Calculated properties

WS3 (No. 221), under 3 GPa by GFN1-xTB (tight binding) => mean atomic volume 24.8 Å3/atom
CsCl-type TlBr (No. 221) by PET-OMat-S (machine-learned potential) => mean atomic volume 33.3 Å3/atom; vs expt.: volume 31.52 Å³/atom (diffraction)
B2 IrAl, under 6 GPa by MACE-MPA-0 (machine-learned potential) => mean atomic volume 13.3 Å3/atom
Co3SeSn2S (No. 160) by SevenNet-l3i5 (machine-learned potential) => mean atomic volume 16.5 Å3/atom